Pt, uniaxially strained by +3% along [001], zero transverse strain by WC → DOS near E_F (about ±0.2 eV) 1.890 states/eV per atom, average v_F 4.074 10⁵ m/s, direction-averaged Drude plasma frequency 8.537 eV, intraband plasma frequency ω_p (E ∥ ab) 8.550 eV, intraband plasma frequency ω_p (E ∥ c) 8.510 eV, directionally averaged resistivity–mean free path product 3.585 10⁻¹⁶ Ω m² [measured: unstrained Pt (Fm-3m): plasma energy 5.15 eV (Drude fit by eye to infrared optical constants), plasma energy 5.1 eV; unstrained Pt (fcc, Fm-3m): plasma energy 5.15 eV (optical)]